Ba<sub>3</sub>CaH<sub>8</sub> in Pm-3m by DFT-LDA => calculated lowest direct bandgap 0.167 eV
KGaSe<sub>2</sub> in I-42d, (001) plane strained biaxially by +2.4%, remaining dimensions unchanged by HSE06@PBE => calculated lowest direct bandgap 2.400 eV
normal spinel Mg<sub>2</sub>TiO<sub>4</sub>, at a pressure of 10 GPa by HSE06 hybrid DFT => calculated lowest direct bandgap 6.517 eV
HfSiO4 in F-43m, -2.25% biaxial strain in the (001) plane, other dimensions held by GW (G₀W₀@PBE) => calculated lowest direct bandgap 7.014 eV
InGaN<sub>2</sub> in P3m1, under uniaxial strain of -1.5% in the [1-100] direction by HSE06@PBE => calculated lowest direct bandgap 1.303 eV; vs experiment: In0.5Ga0.5N (alloy, wurtzite, P63mc): band gap 1.75 eV (film, 295 K, optical absorption)
PbSi<sub>4</sub>C<sub>5</sub> in P3m1 by HSE06@PBE => calculated lowest direct bandgap 1.973 eV
Ga<sub>3</sub>AlAs<sub>3</sub>Sb in Cm, under uniaxial strain of -0.8% in the [001] direction by DFT-LDA => calculated lowest direct bandgap 0.260 eV
HfSnGeSi<sub>3</sub>N<sub>8</sub> in Pm, at a pressure of 6 GPa by HSE06@PBE => calculated lowest direct bandgap 3.332 eV
HfSnO<sub>4</sub> in P-4m2 by HSE06@PBE => calculated lowest direct bandgap 3.666 eV
PbCdSe<sub>2</sub> in R3m, at a pressure of 2 GPa by GLLB-SC => calculated lowest direct bandgap 2.550 eV
Zn<sub>6</sub>MoWN<sub>8</sub> in Pm by LAK => calculated lowest direct bandgap 2.990 eV
Cd<sub>2</sub>SiO<sub>4</sub> in I4/mmm, fixed Ca<sub>2</sub>SiO<sub>4</sub> cell by GW (G₀W₀@PBE) => calculated lowest direct bandgap 3.038 eV